Calculated properties

ordered Ta0.5Nb0.5As0.5P0.5 (space group Pc, No. 7) | PET-OMat-S (machine-learned potential) | volume: 17 Å³/atom
chalcopyrite AgGaS2 (space group I-42d, No. 122) | PBEsol | volume: 21 Å³/atom; vs lab value: volume = 21.30 Å³/atom (diffraction)
lithium niobium oxide (LiNbO3) (space group C2/m, No. 12), [010] axis strained uniaxially by -0.8% | PBEsol | longest distance from Li to its first shell of neighbours: 2.084 Å | mean transverse strain: 0.101 %
Be-Zr compound Be5Zr (space group P6/mmm, No. 191) | PBE | density of states within about 0.2 eV of the Fermi level: 0.252 states/eV per atom
Ag-Cu-Al compound Ag3CuAl8 (space group C222, No. 21), (001) in-plane biaxial strain of -1.6% | r²SCAN | mean in-plane stress, positive in tension: -3.192 GPa
orthorhombic PbCl2, [100] axis strained uniaxially by +1.6% | HSE06@PBE | theoretical smallest direct gap: 5.000 eV; vs lab value: unstrained PbCl2 (orthorhombic, Pnma): band gap = 4.88 eV (298 K)
niobium molybdenum nitride (Nb2MoN3) (space group P-6m2, No. 187), [1-100] axis strained uniaxially by -3% | r²SCAN | lattice constant a: 2.892 Å | lattice constant c: 16.75 Å | density: 8.694 g/cm³ | mean distance to the nearest neighbour: 2.150 Å | shortest distance from Nb to its first shell of neighbours: 2.170 Å | longest distance from Nb to its first shell of neighbours: 2.224 Å
rhombohedral perovskite BiAlO3, (0001) in-plane biaxial strain of +2% | PBE0@PBE | theoretical smallest direct gap: 5.039 eV
VMoSe4, sheet | PBE | density of states within about 0.2 eV of the Fermi level: 0.483 states/eV per atom | spin polarisation near the Fermi level: -20.71 % | largest spin moment on one atom: 0.624 μB
zirconium iodide (ZrI4) (space group P2/c, No. 13) | r2SCAN+D3(BJ) | theoretical band gap: 2.1 eV
SiGe5N8 (space group Pm), +1.5% shear strain between [010] and [001] | PBE | energy relative to the unstrained cell: 0.651 meV/atom | shear stress: 1.042 GPa
fcc Fe (space group Fm-3m) | CHGNet 0.3.0 (machine-learned potential) (remark: not the ground state) | elastic constant C11: 31.51 GPa | elastic constant C12: 53.11 GPa | elastic constant C44: 67.37 GPa; vs lab value: C11 = 154 GPa (fcc, 1428 K), C12 = 122 GPa (fcc, 1428 K), C44 = 77 GPa (fcc, 1428 K)
lithium palladium antimonide (LiPd2Sb) (space group Fm-3m, No. 225) | PBE | density of states within about 0.2 eV of the Fermi level: 0.419 states/eV per atom | mean Fermi velocity: 7.772 10⁵ m/s | Drude plasma energy (mean over directions): 6.512 eV | resistivity times mean free path, ρλ (mean over directions): 9.199 10⁻¹⁶ Ω m²
Ta-W-Mo-Ru compound TaWMoRu (space group F-43m, No. 216), (001) in-plane biaxial strain of +3% | MACE-MPA-0 (machine-learned potential) | volume: 16 Å³/atom
ordered Mg0.5Cd0.5WO4 (space group P2, No. 3) | PBE0 | theoretical smallest direct gap: 5.348 eV
ordered In0.25Ga0.25Al0.5P (space group P3m1, No. 156) | PET-OMat-S (machine-learned potential) (remark: without LO-TO splitting) | highest zone-center phonon frequency: 433 cm-1
ordered Ga0.6Al0.4As0.8P0.2 (space group R3m, No. 160) | PBE | formation energy: -0.4 eV/atom
TaNbSb2O10 (space group Pm), +2.4% biaxial strain in the (001) plane | PET-MAD-S 1.6 (machine-learned potential) | energy relative to the unstrained cell: 17.97 meV/atom | mean in-plane stress, positive in tension: 8.725 GPa
Ti2MoCN2 (space group P3m1, No. 156) | PET-MAD-S 1.6 (machine-learned potential) (remark: without LO-TO splitting) | highest zone-center phonon frequency: 628 cm-1
Fe2OS (space group P-6m2, No. 187), at 10 GPa | AM05 | volume: 10 Å³/atom
ordered SnSe0.5Te0.5 (space group R-3m, No. 166) | PBEsol | lowest optical phonon at the zone centre (negative if imaginary): 33.14 cm⁻¹
potassium telluride (K2Te) (space group P63/mmc, No. 194) | LDA | lattice constant a: 5.665 Å | lattice constant c: 7.327 Å | density: 3.356 g/cm³ | mean distance to the nearest neighbour: 3.402 Å; vs lab value: K2Te (fluorite, Fm-3m): density = 2.51 g/cm³ (X-ray)
rubidium gold bromide (RbAu2Br3) (space group Cmcm, No. 63) | LDA (remark: doubtful: it includes the strain energy of another functional's geometry) | formation energy: -0.7 eV/atom
BAs (space group P63/mmc) | GFN1-xTB (tight binding) | volume: 17 Å³/atom; vs lab value: BAs (F-43m): volume = 13.63 Å³/atom (diffraction)
Ru2CoSn (space group P42/mmc) | optB88-vdW | net magnetic moment: 0.5 μB/atom
Sn (space group I4/mmm, No. 139) | GFN1-xTB (tight binding) | elastic constant C44: 14.67 GPa | Poisson's ratio (Hill average): 0.396 | Vickers hardness (empirical estimate): 1.774 GPa | longitudinal speed of sound in a polycrystal: 3.543 km/s | transverse speed of sound in a polycrystal: 1.470 km/s | elastic Debye temperature: 149.6 K; vs lab value: Sn (I41/amd): Knoop hardness = 6.8 kgf/mm² (10 g load, mechanically polished), longitudinal speed of sound = 3300 m/s, or 3.3 km/s (293 K), transverse speed of sound = 1.67 km/s (298 K); Sn (tetragonal, I41/amd): Poisson's ratio = 0.33 (298 K); Sn (white, I41/amd): Debye temperature = 189 K
Cs2Al2SO3 (space group R-3m, No. 166), (0001) in-plane biaxial strain of +1.5% | PBE | lattice constant a: 5.926 Å | lattice constant c: 16.89 Å | density: 3.876 g/cm³ | mean distance to the nearest neighbour: 2.277 Å | shortest distance from S to its first shell of neighbours: 2.364 Å | longest distance from S to its first shell of neighbours: 2.364 Å
ordered Hf0.5Zr0.5CuSi2 (space group P4mm, No. 99), (001) in-plane biaxial strain of +1% | PBE | lattice constant a: 3.737 Å | lattice constant c: 8.952 Å | density: 6.763 g/cm³ | mean distance to the nearest neighbour: 2.566 Å | shortest distance from Hf to its first shell of neighbours: 2.761 Å | longest distance from Hf to its first shell of neighbours: 3.000 Å
zinc indium lead oxide (ZnIn2PbO6) (space group P-6m2, No. 187) | PBE+U | density of states within about 0.2 eV of the Fermi level: 0.184 states/eV per atom
Mg2ZnO3 (space group P-3m1), -1% biaxial strain in the (0001) plane | PBEsol | static dielectric constant: 10
ordered Hf0.5Zr0.5O2 (space group P-4m2, No. 115) | r²SCAN | lattice constant a: 3.589 Å | lattice constant c: 5.215 Å | density: 8.249 g/cm³ | mean distance to the nearest neighbour: 2.067 Å | shortest distance from Zr to its first shell of neighbours: 2.070 Å | longest distance from Zr to its first shell of neighbours: 2.070 Å
WAl (space group P-6m2) | EAM (force field) (remark: doubtful: it relaxed to a cell whose proportions differ from the given one's by over 8%) | lowest optical phonon at the zone centre (negative if imaginary): 86.44 cm⁻¹